formula; symmetry; case; functional; remark; result; measured
chalcopyrite CuInSe2; -; -; PET-MAD-S 1.6 (machine-learned potential); -; "mean lattice thermal conductivity at 300 K 6.149 W/(m K); lattice thermal conductivity across the c axis at 300 K 6.031 W/(m K); lattice thermal conductivity along the c axis at 300 K 6.383 W/(m K); mean lattice thermal conductivity at 300 K with a single isotope of each element 6.182 W/(m K)"; thermal conductivity = 3.7 W/(m K) (298 K), thermal conductivity = 0.086 W/(cm K) (chalcopyrite)
CaO3Sn; Cmcm, orthorhombic; -; PET-OMat-S (machine-learned potential); -; "mean lattice thermal conductivity at 300 K 9.606 W/(m K); mean lattice thermal conductivity at 300 K with a single isotope of each element 9.752 W/(m K)"; CaO3Sn (Pnma): thermal conductivity = 0.0302 W/(cm K) (317.9 K, specimen density 5.08 g/cm3, 0.57% water absorption, second run)
AlB4N5; R3m, rhombohedral; at 20 GPa; PET-OMAD-S (machine-learned potential); -; "mean lattice thermal conductivity at 300 K 218.6 W/(m K); lattice thermal conductivity across the c axis at 300 K 292.2 W/(m K); mean lattice thermal conductivity at 300 K with a single isotope of each element 264.6 W/(m K)"; -
Be3MgO4; P6_3mc, hexagonal; -; PET-OMAD-S (machine-learned potential); -; "mean lattice thermal conductivity at 300 K 21.60 W/(m K); lattice thermal conductivity across the c axis at 300 K 16.08 W/(m K); lattice thermal conductivity along the c axis at 300 K 32.64 W/(m K); mean lattice thermal conductivity at 300 K with a single isotope of each element 21.93 W/(m K)"; -
In6N8SnZn; P-42m, tetragonal; -; DFT-r2SCAN; doubtful; "mean lattice thermal conductivity at 300 K 47.82 W/(m K); lattice thermal conductivity across the c axis at 300 K 49.10 W/(m K); lattice thermal conductivity along the c axis at 300 K 45.26 W/(m K); mean lattice thermal conductivity at 300 K with a single isotope of each element 49.64 W/(m K)"; -
Cu2HgSnTe4; I-42m, tetragonal; -; PET-OMAD-S (machine-learned potential); -; "mean lattice thermal conductivity at 300 K 2.168 W/(m K); lattice thermal conductivity across the c axis at 300 K 2.344 W/(m K); lattice thermal conductivity along the c axis at 300 K 1.814 W/(m K); mean lattice thermal conductivity at 300 K with a single isotope of each element 2.182 W/(m K)"; thermal conductivity = 1.1 W/(m K) (295 K, less the electrons' part, lattice part)
cubic AsB; -; -; PET-OMat-S+D3(BJ) (machine-learned potential); -; "mean lattice thermal conductivity at 300 K 1102 W/(m K); mean lattice thermal conductivity at 300 K with a single isotope of each element 1244 W/(m K)"; thermal conductivity = 1180 W/(m K) (zincblende, single crystal, 298 K, isotopically pure 11B, highest of many spots, time-domain thermoreflectance)
zinc blende AlP; F-43m, cubic; -; DFT-r2SCAN; -; "mean lattice thermal conductivity at 300 K 107.1 W/(m K); mean lattice thermal conductivity at 300 K with a single isotope of each element 107.1 W/(m K)"; thermal conductivity = 90 W/(m K) (zincblende, 298 K)
Mg2ZnN2; I4/mmm; -; PET-OMat-S (machine-learned potential); -; "mean lattice thermal conductivity at 300 K 9.368 W/(m K); lattice thermal conductivity across the c axis at 300 K 9.251 W/(m K); lattice thermal conductivity along the c axis at 300 K 9.601 W/(m K); mean lattice thermal conductivity at 300 K with a single isotope of each element 9.749 W/(m K)"; -
C4Cd3N8Sr; R-3m, rhombohedral; -; PET-OMAD-S (machine-learned potential); -; "mean lattice thermal conductivity at 300 K 2.723 W/(m K); lattice thermal conductivity across the c axis at 300 K 2.582 W/(m K); lattice thermal conductivity along the c axis at 300 K 3.004 W/(m K); mean lattice thermal conductivity at 300 K with a single isotope of each element 2.730 W/(m K)"; -
anatase O2Ti; -; -; DFT-r2SCAN; -; "mean lattice thermal conductivity at 300 K 11.68 W/(m K); mean lattice thermal conductivity at 300 K with a single isotope of each element 11.73 W/(m K)"; O2Ti (anatase, I41/amd): thermal conductivity = 5.7 W/(m K) (300 nm polycrystalline sputtered film, through-thickness, electrical conductivity below 3 S/m, pulsed light heating thermoreflectance)
CuO2Sc; C2/m, monoclinic; -; PET-MAD-S 1.6 (machine-learned potential); -; "mean lattice thermal conductivity at 300 K 30.01 W/(m K); mean lattice thermal conductivity at 300 K with a single isotope of each element 30.65 W/(m K)"; -
ordered Sc0.5Al0.5N; P-4m2, tetragonal; under biaxial strain of -1% in the (001) plane; PET-OMat-S+D3(BJ) (machine-learned potential); -; "mean lattice thermal conductivity at 300 K 102.1 W/(m K); lattice thermal conductivity across the c axis at 300 K 118.2 W/(m K); lattice thermal conductivity along the c axis at 300 K 69.90 W/(m K); mean lattice thermal conductivity at 300 K with a single isotope of each element 102.2 W/(m K)"; -
ordered Ba0.5Sr0.5Cl2; P4/nmm, tetragonal; superlattice with 2/2 periodicity; PET-MAD-S 1.6 (machine-learned potential); -; "mean lattice thermal conductivity at 300 K 1.731 W/(m K); lattice thermal conductivity across the c axis at 300 K 1.929 W/(m K); lattice thermal conductivity along the c axis at 300 K 1.335 W/(m K); mean lattice thermal conductivity at 300 K with a single isotope of each element 1.742 W/(m K)"; -
Zn2AgInTe4; I-42m; -; PET-MAD-S 1.6+D3(BJ) (machine-learned potential); -; "mean lattice thermal conductivity at 300 K 3.644 W/(m K); lattice thermal conductivity across the c axis at 300 K 3.862 W/(m K); lattice thermal conductivity along the c axis at 300 K 3.209 W/(m K); mean lattice thermal conductivity at 300 K with a single isotope of each element 3.679 W/(m K)"; -
As2Ga3P; Imm2, orthorhombic; -; PET-MAD-S 1.6 (machine-learned potential); -; "mean lattice thermal conductivity at 300 K 31.92 W/(m K); mean lattice thermal conductivity at 300 K with a single isotope of each element 32.60 W/(m K)"; -